Calculated properties

Formula & Space group & Case & Functional & Remark & Result & experiment \\
\hline
Zn$_{2}$SeTe & P3m1, #156 & (11-20) slab, 10.3 Å thick & PBE & - & E$_{vac}$ − E$_{CBM}$ 3.62 eV & - \\
InGa$_{3}$Te$_{4}$ & P3m1, #156 & Sn$_{In}$, 1-in-4 replacement & PBE+D3(BJ) & - & density of electronic states g(E) within roughly 0.4 eV on either side of the Fermi level 0.109 states/eV per atom & - \\
TaWMo & - & (010)-oriented film, ~14 Å thick, indexed on the ordered crystal's axes & PBE & - & density of electronic states g(E) within roughly 0.2 eV on either side of the Fermi level 0.654 states/eV per atom & - \\
Nb4BCP2 & P-3m1 & neutral C vacancy, 32-atom cell & PBEsol & - & mean radial displacement of the defect's first coordination shell (positive outward) 0.044 angstrom; maximum change in position of a host atom 0.049 angstrom & - \\
FeB-type hafnium monosilicide & - & - & r²SCAN & - & density of electronic states g(E) within roughly 0.2 eV on either side of the Fermi level 0.209 states/eV per atom & - \\
In$_{4}$Se$_{3}$S & P3m1, #156 & Bi$_{Se}$ (site 2 of 3), x_Bi = 8.33% & PBE+D3(BJ) & doubtful: the moment doesn't fit the electron count, so bands are partly filled on this k-mesh & total magnetization of the cell 0.556 μB; maximum local spin moment 0.120 μB & - \\
baddeleyite titanium dioxide & - & (001) slab, 7.5 Å thick & r²SCAN & - & E$_{vac}$ − E$_{VBM}$ 8.04 eV & TiO2 (P42/mnm): ionisation energy = 7.36 eV (single crystal, (001) face, photoelectron spectroscopy) \\
TiCoSi & Pnma, #62 & (001) slab, 13.8 Å thick & PBE & - & mean NN distance 2.369 angstrom; film thickness t from the outermost nuclear positions 12.43 angstrom; shortest nearest-neighbor distance 2.238 angstrom & - \\